Calculated properties

## Li2Ca in #139, (100) surface, 9.5 Å film
PBE results
DOS near EF (about ±0.2 eV): 0.826 states/eV per atom

## In3AsP2 in Cc
PBEsol results
vt (polycrystal): 2.446 km/s
Debye temperature (elastic): 273.4 K

## TiMgN2 in #62
PBE results
formation energy: -1.31 eV atom⁻¹

## alpha-tantalum hemicarbide, (11-20) surface, 4.6 Å film
PBE results
work function: 3.71 eV

## indium arsenide, (110)-oriented film, about 11 Å thick, with N for the outermost As
PBEsol results
work function: 4.59 eV

## Co2Ni2AlIn3 in I4mm
r²SCAN results
net magnetization: 0.25 μB per atom

## PbLiOI in #12, (010) surface, 4.1 Å film
MACE-MPA-0 (machine-learned potential) results
γ_surf: 0.23 J m-2

## ordered Hf0.5Zr0.5O2 in #113, (001) surface, 6.4 Å film
r²SCAN results
average nearest-neighbour interatomic distance: 1.953 Å
film thickness measured between the outermost atomic centers: 4.947 Å
smallest interatomic separation: 1.939 Å

## Ga7AsSb6 in Cm, Sn substituting for Sb (site 3 of 6), 1 in 18
r²SCAN+rVV10 results
remark: doubtful
DOS near EF (about ±0.4 eV): 0.086 states/eV per atom

## 3R graphite (carbon), two-dimensional crystal, 4 layers
LDA results
remark: doubtful
work function: 4.52 eV
lab value: C (graphene, P63/mmc): work function = 4.34 eV (monolayer, film)

## alpha-gallium germanium telluride
SevenNet-0+D3(BJ) (machine-learned potential) results
formation energy: -0.23 eV atom⁻¹

## wurtzite CdSe in P63mc
HSE06@PBE results
calculated lowest direct band-gap energy E_dir: 1.472 eV
lab value: band gap = 1.75 eV (298 K)

## ScSbSeSTe, two-dimensional crystal
PBE results
calculated band gap: 1.41 eV

## antifluorite lithium sulfide
r²SCAN results
total (electronic + ionic) dielectric constant: 7.2

## AlIn4As2Sb3 in #8, (010) surface, 4.5 Å film
PBEsol results
γ_surf: 0.42 J m-2

## niccolite (nickel arsenide), (11-20) surface, 9.1 Å film
MACE-MPA-0 (machine-learned potential) results
γ_surf: 0.93 J m-2

## zinc telluride in #119, neutral Zn antisite on the Te site (ZnTe), under -1% of biaxial strain in the (001) plane, 32-atom cell
PBE0 results
calculated width of the largest electronic gap close to EF: 2.252 eV
calculated occupied-unoccupied gap: 2.252 eV
lab value: undoped ZnTe (zincblende, F-43m): band gap = 2.28 eV (300 K)

## alpha-quartz GeO2 in P3121
PBEsol results
remark: doubtful
average nearest-neighbour interatomic distance: 1.769 Å
smallest interatomic separation: 1.769 Å

## ordered GaSe0.5S0.5 in #187, Bi-on-S substitution (BiS), 1 in 8
vdW-DF-cx results
remark: doubtful: it includes the strain energy of another functional's geometry
substitutional energy: 2.65 eV

## PdTiMoS6 in Cm
PET-MAD-S 1.6 (machine-learned potential) results
remark: doubtful: it includes the strain energy of another functional's geometry
formation energy: -0.83 eV atom⁻¹

## YLaTe6 in #38, two-dimensional crystal, 1 layer
LDA results
formation energy: -1.01 eV atom⁻¹

## ordered Sn0.5Ge0.25Si0.25 in #160
PBEsol results
average volume per atom: 27.7 Å³ per atom

## trigonal lithium niobate, (11-20) surface, 7.8 Å film
PBE results
E_vac − E_VBM: 7.17 eV

## Co9MoTa2 in #166, (0001) surface, 6.1 Å film
PBEsol results
DOS near EF (about ±0.2 eV): 1.559 states/eV per atom